With DFT (r2SCAN), we obtain for a (20-1)-oriented PbTi2O6 surface (space group No. 12) a surface energy of 0.94 J/m2.

Measurements on BaBrF (P4/nmm) find a band gap of 8.3 eV (excitation spectrum threshold). With hybrid DFT (HSE06), we obtain for matlockite-type BaBrF (space group P4/nmm) a theoretical band gap of 6.06 eV.

With DFT (r2SCAN), we obtain for NaAgCdSe2 (space group P3m1) a bulk modulus of 33 GPa.

With r²SCAN+DMFT at 600 K with a fixed double counting, we obtain for ZrFe5Si3 (space group No. 11) (double counting: fixed, bands: r2scan, kelvin: 600) a magnetic ions' share of the states at the poorer edge of the gap by DMFT, taken as 0 if there is no gap or a wide band sets it of 0.00 % and a mean lasting moment of the Fe atoms by DMFT of 0.80 μB.

With r²SCAN+U, we obtain for Li4Ni3Ti3Nb2O16 (space group No. 8) a density of 4.49 g/cm³ and an energy above competing phases of 19 meV/atom.

With DFT (r2SCAN), we obtain for a (331)-oriented L21-Ni2TiAl surface (spin polarization neglected) a surface energy of 2.21 J/m2.

Calculations on the (10-10) surface of AgAlO2 (space group P63/mmc) with r²SCAN+rVV10 yield an ionization energy of 5.38 eV.

With DFT (r2SCAN), we obtain for ordered Hg0.25Zn0.75Te (space group No. 31) an energy of formation of -0.47 eV/atom.

With hybrid DFT (HSE06), we obtain for Ba6ZrS8 (space group No. 225) a theoretical band gap of 3.18 eV.

With DFT (r2SCAN), we obtain for a (20-1)-oriented Y2PtZn surface (space group No. 11) a work function of 3.19 eV.

With DFT (r2SCAN), we obtain for Sc4SiS2 (space group No. 63) a bulk modulus of 95 GPa.

With DFT (r2SCAN), we obtain for the (110) surface of Sc2RuAu (space group Fm-3m) a work function of 3.94 eV.

Calculations on V3GaN (space group No. 63) (spin polarization neglected) with DFT (r2SCAN) yield a shear modulus of 87.6 GPa and a Young's modulus of 230 GPa.

Calculations on MnRh4 (space group I4/m) with PBEsol+DMFT at 600 K with a fixed double counting yield a magnetic ions' share of the states at the poorer edge of the gap by DMFT, taken as 0 if there is no gap or a wide band sets it of 0.00 %.

Calculations on α-CdSO4 (space group Pmn21) with DFT (r2SCAN) yield a bulk modulus of 69 GPa.

With DFT (r2SCAN), we obtain for Ca6ZrS8 (space group No. 225) a theoretical band gap of 2.47 eV.

With DFT (r2SCAN), we obtain for ordered ZnTe0.25Se0.75 (space group No. 121) an energy of formation of -0.77 eV/atom.

With r²SCAN+rVV10, we obtain for a (210)-oriented cubic perovskite RbSrCl3 surface (remark: perhaps lowered by a distortion) a surface energy of 0.26 J/m2.

With DFT (r2SCAN), we obtain for ordered MgSe0.5S0.5 (space group No. 166) a volume of 19.0 Å³/atom.

Calculations on Tl2Cr3Te6 (space group No. 12) with r²SCAN+rVV10 (remark: the magnetic order is undecided) yield a largest atomic moment of 3.15 μB, a magnetisation of 0.30 T, a size of the spin polarisation at Fermi level of 34 % and a lead of parallel spins over the best other order of 3 meV per magnetic atom.

With DFT (r2SCAN), we obtain for a (010)-oriented CuGe2P3 surface (space group No. 9) a surface energy of 0.88 J/m2.

Calculations on AgIn2AsTe2 (space group I-4m2) with hybrid DFT (HSE06) yield a theoretical least direct gap of 0.52 eV.

Calculations on Ca2Mg2As2O (space group No. 139) with hybrid DFT (HSE06) yield a theoretical band gap of 1.72 eV.

Calculations on SrPd2In (space group No. 62) with DFT (r2SCAN) yield an energy of formation of -0.67 eV/atom.